First-principles data

Cu4ZrSnO6 in Cm was studied in MACE-MPA-0 (machine-learned potential), where its heat of formation equals -1.28 eV/atom.
Within GGA-PBEsol, Ni2In3 in P-3m1 (-2.4% uniaxial deformation along [0001]) is found to have a volume per atom of 17.2 Å3/atom. Measurements on unstrained Ni2In3 (P-3m1) find a volume of 17.65 Å³/atom (diffraction).
Ni2CoCuIn2 in P3m1 (using the Ni2AgCuIn2 cell parameters) was studied in GGA-PBEsol, where its total magnetic moment per atom equals 0.17 μ_B/atom.
Within optB88-vdW, antifluorite dilithium sulfide in Fm-3m is found to have a polycrystalline shear modulus in the Voigt-Reuss-Hill approximation of 33.78 GPa, an isotropic Young's modulus in the Voigt–Reuss–Hill (VRH) scheme of 79.79 GPa, a single-crystal elastic constant C11 of 85.03 GPa, a single-crystal elastic constant C12 of 19.98 GPa and a single-crystal elastic constant C44 of 34.65 GPa.
MnFe3Co3Ni in P4mm was studied in PBEsol+DMFT, where its maximum long-time d-shell magnetic moment in the paramagnetic phase equals 3.377 Bohr magnetons and its maximum instantaneous local moment of a d shell equals 3.571 Bohr magnetons.
Within DFT-LDA, Sn3Si3C4Ge2 in Cm is found to have an electronic density of states near the Fermi level (within about 0.4 eV) of 0.124 states/eV per atom.
Within GGA-PBEsol, CrZn in Pm-3m is found to have a volumetric mass density of 7.247 g/cm^3, an avg. NN distance rNN of 2.595 Å, a unit cell dimension a of 2.996 Å and a Zn-site bond length averaged over the 8 nearest neighbours of 2.595 Å.
C6H4F4Br2N2 in P-1 was studied in rVV10 (remark: doubtful), where its direction-averaged hole mass mh (harmonic mean) equals 1.652 m_e.
Ni5In3 in Cmmm (-1.6% isotropic strain within the (010) plane) was studied in GGA-PBEsol, where its electronic density of states near the Fermi level (within about 0.2 eV) equals 0.581 states/eV per atom, its strain energy equals 4.638 meV/atom and its mean biaxial stress (tension positive) equals -3.544 GPa.
Within HSE, Ga3AlP2As2 in Fmm2 (+1.5% isotropic strain within the (100) plane) is found to have a unit cell dimension a of 7.815 Å, a b-axis lattice constant of 7.990 Å, a cell parameter along the c axis of 11.31 Å, a volumetric mass density of 4.214 g/cm^3, an avg. NN distance rNN of 2.411 Å and a shortest P–neighbor distance in the first coordination shell of 2.394 Å.
BeAsP in Pna21 was studied in HSE, where its volume per atom equals 17.8 Å3/atom.
ScAgSe2 in P-421m was studied in SevenNet-0 (machine-learned potential), where its frequency of the lowest Γ-point optical mode (negative values denote imaginary frequencies) equals 33.13 cm-1.
In4SbSe3 in I4/mmm (+1% isotropic strain within the (001) plane) was studied in PET-OMAD-S (machine-learned potential), where its volume per atom equals 25.4 Å3/atom.
Hf2TaPtS8 in P3m1 was studied in rVV10, where its volume per atom equals 21.2 Å3/atom.
ScAuHg in P4/mmm was studied in TM, where its electronic density of states near the Fermi level (within about 0.2 eV) equals 0.487 states/eV per atom.
ZrTaI6 in P-31m was studied in rev-vdW-DF2 (remark: doubtful: the cells may be in different spin or electronic states, so their differences needn't come from the stated change), where its volume per atom equals 35.3 Å3/atom.